DFT results

CoAg2Al [P3m1, #156] (+0.75% uniaxial deformation along [11-20]) was studied in PBEsol (remark: doubtful), where its maximum atom-resolved spin moment equals 1.123 Bohr magnetons.
Ta6RuCo6Ga16 [Fm-3m, #225] was studied in PBE, where its maximum atom-resolved spin moment equals 0.000 Bohr magnetons.
Within r²SCAN, RbFeCl3 [P63/mmc] is found to have a maximum atom-resolved spin moment of 3.544 Bohr magnetons. When it is measured, the ordered moment is 2 μB (for Fe, 1.6 K, neutron powder diffraction).
Within PBEsol, MnS (manganese monosulfide) [Cmc2_1, #36] (-0.5% uniaxial deformation along [001]) is found to have a maximum atom-resolved spin moment of 3.875 Bohr magnetons, an E_strained − E_unstrained of 0.097 meV atom⁻¹ and an applied uniaxial stress (σ > 0 for tension) of -0.318 GPa. When unstrained MnS (α, Fm-3m) is measured, the ordered moment is 5 μB (for Mn, low temperature, neutron diffraction).
K6MnSe4 [P63mc] (spins alternating (0001) planes) was studied in PBE, where its maximum atom-resolved spin moment equals 4.617 Bohr magnetons.
Within PBE, PbFe2TiO6 [R3] is found to have a maximum atom-resolved spin moment of 3.720 Bohr magnetons.
Within PBEsol, CuCrS2 (copper chromium disulfide) [R3m, #160] ((0001) in-plane biaxial strain of -1%) is found to have a maximum atom-resolved spin moment of 2.800 Bohr magnetons, an E_strained − E_unstrained of 1.760 meV atom⁻¹ and an average in-plane stress (σ_xx + σ_yy)/2 (tensile > 0) of -1.649 GPa. Experiment gives unstrained CuCrS2 (R3m) an ordered moment of 2.37 μB (for Cr, by neutron diffraction).
A sheet of MnPS3 was studied in HSEsol, where its maximum atom-resolved spin moment equals 1.059 Bohr magnetons.
Within r²SCAN, rutile MoO2 [P42/mnm] (+3.6% uniaxial strain along [001]) is found to have a maximum atom-resolved spin moment of 1.871 Bohr magnetons.
Within PBE+U, alpha-BFO ((0001) in-plane biaxial strain of +2.4%) is found to have a maximum atom-resolved spin moment of 4.109 Bohr magnetons. As measured, unstrained BiFeO3 (rhombohedrally distorted perovskite, R3c) has an ordered moment of 4.11 μB (single crystal, for Fe).
Eu2Pd2Ge [Fdd2, #43] was studied in PBE+U, where its maximum atom-resolved spin moment equals 6.750 Bohr magnetons.
Cr2MnF12 [I-42d, #122] was studied in r²SCAN, where its maximum atom-resolved spin moment equals 4.410 Bohr magnetons.